At the DFT-PBE level, trigonal HfTiSi$_2$C$_4$ in P3m1, No. 156 shows a formation enthalpy of -0.08 eV atom⁻¹. At the DFT-PBEsol level, the (10-10) facet of cadmoselite (cadmium(II) selenide) (11.4 Å thick layer) shows an E$_{vac}$ − E$_{CBM}$ of 4.65 eV. Experiment gives CdSe (wurtzite, P63mc) an electron affinity of 4.95 eV (300 K). At the r²SCAN+rVV10 level, Pb$_\text{Sb}$ (site 1 of 2) in hexagonal GST147 (sublattice concentration 1/16) shows an a of 4.269 Å, a unit cell dimension c of 24.06 Å, an average bond length at the dopant site (6 nearest neighbors) of 3.167 Å and a per-atom volume change ΔV/V$_0$ of -0.616 %. According to DFT-r2SCAN, β-disodium disulfide in P6$_3$/mmc, No. 194 has an a of 4.443 Å, a unit cell dimension c of 10.18 Å, a mass per unit volume of 2.101 g cm⁻³, a mean nearest-neighbor separation of 2.510 Å and a shortest nearest-neighbor distance of 2.152 Å. When it is measured, a = 4.494, c = 10.228 Å (X-ray rotation and powder photographs) and the density is 2.05 g/cm³ (β, Li2O2 type). At the r²SCAN+rVV10 level, a free-standing 2D crystal of rhombohedral InSbTe$_3$ in R3m, No. 160 (1-layer) (remark: doubtful) shows an E$_{vac}$ − E$_{CBM}$ of 4.54 eV. According to DFT-r2SCAN, neutral Ru$_\text{Si}$ (next to 4 Ir) in trigonal RuIr$_2$Si$_6$ in P-3m1, No. 164 (simulation box of 36 atoms) has a N(E) within ~0.4 eV of E$_F$ of 0.402 states/eV per atom. At the DFT (LDA) level, rhombohedral In$_4$AlP$_3$Sb$_2$ (11-20) in R3m, No. 160 (6.4 Å thick layer) (remark: doubtful: it includes the strain energy of another functional's geometry) shows a surface energy γ of 0.69 J/m^2. At the MACE-MPA-0 (machine-learned potential) level, HfTiW2O8 in P1 shows a transverse elastic wave velocity in the polycrystal of 2.609 km s⁻¹ and a Θ$_D$ (elastic) of 388.9 K. According to DFT-PBEsol, tetragonal titanium mononitride (TiN) in I4/mmm, No. 139 has a (ρλ)_c of 6.023 10⁻¹⁶ Ω m². At the DFT-PBE level, the (100) surface of MgPbO2 in P4/nmm (8.0 Å film) shows a surface energy γ of 0.72 J/m^2. According to PW91, trigonal RuCu$_2$Al$_6$ in P-3m1, No. 164 has a N(E) within ~0.4 eV of E$_F$ of 0.382 states/eV per atom. At the DFT-r2SCAN level, Ti₂CrWC₄ in R3̄m (remark: doubtful: it includes the strain energy of another functional's geometry) shows a formation enthalpy of -0.47 eV atom⁻¹.